D019 Fe3Ge [P6_3/mmc, no. 194] / r2SCAN / transport spin polarization 68 % / lowest Drude plasma frequency in any crystal direction 4.46 eV / maximum directional plasma frequency ω_p,max 5.51 eV / product of bulk resistivity and electron mean free path 11.3 10⁻¹⁶ Ω m² / minimum ρλ over the transport axes 8.9 10⁻¹⁶ Ω m² / highest ρλ among the transport axes 13.2 10⁻¹⁶ Ω m²
K2Si2O5 [P63] / HSE06 / theoretical minimum direct energy gap 6.08 eV
Mg3B2 [P63/mmc] / r2SCAN / ΔH_f -0.09 eV atom⁻¹
rhombohedral KZn4P3 [R-3m, no. 166] / HSE06 / theoretical E_gap 1.16 eV
cubic Sc2PdPt [Fm-3m, no. 225], pH: 7 / a Pourbaix diagram (r²SCAN, with tabulated energies of ions and oxides) / Pourbaix decomposition energy at pH 7 and 1.23 V 4.12 eV atom⁻¹ / atomic fraction lost to dissolution or gas evolution at pH 7 and 1.23 V (excluding O and H) 0.0 % / volume ratio of oxygen-containing solid products to the parent phase at pH 7 and 1.23 V 1.6
orthorhombic Na2S [Pnma, no. 62], temperature: 300 / Boltzmann equation in PET-MAD (on a structure that the potential relaxed and DFT didn't) / MLIP-BTE ⟨κ_lat⟩ at 300 K 1.40 W/(m·K) / lattice thermal conductivity along the most conductive direction at 300 K from the Boltzmann transport equation with a machine-learned potential 1.50 W/(m·K) / LTC in the most thermally resistive direction at 300 K from the phonon Boltzmann equation with MLIP force constants 1.30 W/(m·K) / anisotropy factor κ_lat(max)/κ_lat(min) at T = 300 K from the BTE with MLIP force constants 1.15 / isotropic average of κ_l at 300 K in the absence of isotopic disorder (MLFF-based Boltzmann transport calculation) 1.40 W/(m·K) / mean ratio of phonon linewidth to phonon frequency at 300 K from the Boltzmann equation with MLIP force constants 6.1 %
Th3Si5H [P-62m] / phonons alone in r²SCAN, at 300 K / electron MFP at 300 K from r²SCAN 3.1 nm
cubic RuPb2H6 [Fm-3m, no. 225] / r²SCAN+rVV10 / pressure dependence of the mean index of refraction d⟨n⟩/dP 23.57 10⁻³ per GPa / largest stress-optical coefficient 66.7 per TPa / highest AO figure of merit for longitudinal acoustic waves 97.53 10⁻¹⁵ s³/kg / largest Brillouin scattering figure of merit n⁷p²/ρv 1552.6 10⁻⁹ m² s/kg